C4H12Cl2PdS2 (P21/c): calculated and measured properties

### Volume
| source | value | notes |
|---|---|---|
| r2SCAN+rVV10 | 11.15 Å³/atom | calculated |
| measured | 11.42 Å³/atom | 98 K, diffraction |